Simulation summary

## MgCd2SeTe2 (#8)
DFT-PBEsol results
average volume per atom: 32 A^3/atom

## cuprite Cu2O
optB88-vdW results
computed Eg: 0.5 eV
experiment: band gap = 2.17 eV (cuprite)

## WRuN2 (P3m1)
PET-MAD-S 1.6 (machine-learned potential) results
remark: doubtful: it relaxed to a cell whose proportions differ from the given one's by over 8%
elastic constant C44: 54.15 GPa
polycrystalline Poisson's ratio ν (Hill average): 0.406
longitudinal wave speed cL in a polycrystal: 5.553 km s⁻¹
transverse acoustic velocity vT in polycrystalline form: 2.206 km s⁻¹
θD^el: 326.9 K

## SrCaTe2 (#166)
MACE-MPA-0 (machine-learned potential) results
average volume per atom: 35 A^3/atom

## CaMgSe2 (P4/mmm)
DFT-PBEsol results
average volume per atom: 23 A^3/atom

## BiGaSO6 (#149)
PET-OMat-S (machine-learned potential) results
elastic constant C44: 70.76 GPa
polycrystalline Poisson's ratio ν (Hill average): 0.303
longitudinal wave speed cL in a polycrystal: 6.192 km s⁻¹
transverse acoustic velocity vT in polycrystalline form: 3.290 km s⁻¹
θD^el: 483.0 K

## ottemannite (Sn2S3) (Pnma), +0.5% uniaxial strain along [010]
PBEsol0 results
average volume per atom: 23 A^3/atom
experiment: unstrained Sn2S3 (Pnma): volume = 23.28 Å³/atom (diffraction)

## Cs2Li2MgZnS4 (#21)
DFT-PBEsol results
static k value: 9

## La2NbVO8 (#119)
DFT-PBEsol results
bulk modulus: 117 GPa

## Ba2Br5 (#72), under biaxial strain of -1.5% in the (001) plane
r2SCAN+SOC results
remark: doubtful
electronic DOS in a window of about ±0.4 eV centered on the Fermi energy: 0.236 states/eV per atom

## MgPb3S3Se (#160)
DFT-HSE06 results
computed minimum vertical band gap: 1.116 eV

## Ti2V (#63)
DFT (LDA) results
remark: doubtful: it includes the strain energy of another functional's geometry
E_form: 0.1 eV per atom

## PdSn (#194)
DFT-HSE06 results
average volume per atom: 20 A^3/atom
experiment: PdSn (Pnma): volume = 18.74 Å³/atom (diffraction)

## MnGa2S4 (#82), +3% equibiaxial strain in (001), other strain components zero
DFT-HSE06 results
largest local spin magnetic moment μ_spin: 4.535 μ_B
E_strain: 10.57 meV/atom
average in-plane stress (tensile positive): 2.401 GPa

## RuSn2 (I4/mcm), +0.8% biaxial strain in the (100) plane
optB88-vdW results
computed Eg: 0.0 eV

## Y3CuPbS7 (#173)
DFT-PBEsol results
remark: doubtful
static k value: 20

## K2WOCl5 (I4mm)
DFT-HSE06 results
average volume per atom: 27 A^3/atom

## HfPtS3Se (#8)
r2SCAN+rVV10 results
remark: doubtful: it includes the strain energy of another functional's geometry
E_form: -1.2 eV per atom

## Rb2Li2SiO4 (C2/m)
DFT-HSE06 results
computed Eg: 5.3 eV

## delafossite CuAlO2 (#166), +1.6% axial strain in the [11-20] direction
HSE06+BSE results
remark: doubtful: the reference from which the result counts may be unsound
ground-state direct-exciton binding energy: 0.596 eV

## SrPtGa (#194)
DFT-r2SCAN results
ρph(300 K) in the ab plane: 16.86 uOhm cm
phonon-induced electrical resistivity in the c direction at 300 K: 38.87 uOhm cm
λep: 0.535
electronic mean free path at T = 300 K: 6.234 nm

## AuTeH (#2)
HSE06+D3(BJ) results
E_form: 0.1 eV per atom

## CsScW2O8 (#164)
DFT-HSE06 results
average volume per atom: 21 A^3/atom

## TiAlSi (#153)
DFT-r2SCAN results
electronic DOS in a window of about ±0.2 eV centered on the Fermi energy: 0.690 states/eV per atom

## Sc3AsS2 (#71)
DFT-HSE06 results
average volume per atom: 18 A^3/atom

## Mg2Mn3O8 (#186)
DFT-HSE06 results
largest local spin magnetic moment μ_spin: 2.731 μ_B

## ZnTe (#87)
DFT-r2SCAN results
density: 4.718 g/cm^3
average nearest-neighbor distance: 2.609 Å
unit cell dimension a: 11.23 Å
cell parameter along the c axis: 4.306 Å
⟨dNN⟩ (Te site, 4-fold coordination): 2.667 Å
experiment: ZnTe (cubic, F-43m): density = 5.51 g/cm³ (298 K)

## V2Co3Ni (Cmmm)
PET-OMat-S (machine-learned potential) results
polycrystalline shear modulus in the Voigt-Reuss-Hill approximation: 92.63 GPa
Young's modulus (Voigt–Reuss–Hill average): 243.5 GPa
polycrystalline Poisson's ratio ν (Hill average): 0.314
longitudinal wave speed cL in a polycrystal: 6.405 km s⁻¹
transverse acoustic velocity vT in polycrystalline form: 3.334 km s⁻¹
θD^el: 496.4 K

## CaRh4P3 (#123)
PET-MAD-S 1.6 (machine-learned potential) results
average volume per atom: 15 A^3/atom

## MoGeSi (#107)
TPSS results
average volume per atom: 14 A^3/atom

## Zr2GeN (P63/mmc)
TM results
average volume per atom: 16 A^3/atom

## K2ScF5 (#123)
DFT-r2SCAN results
remark: doubtful
mh* (harmonic average over directions): 4.301 mₑ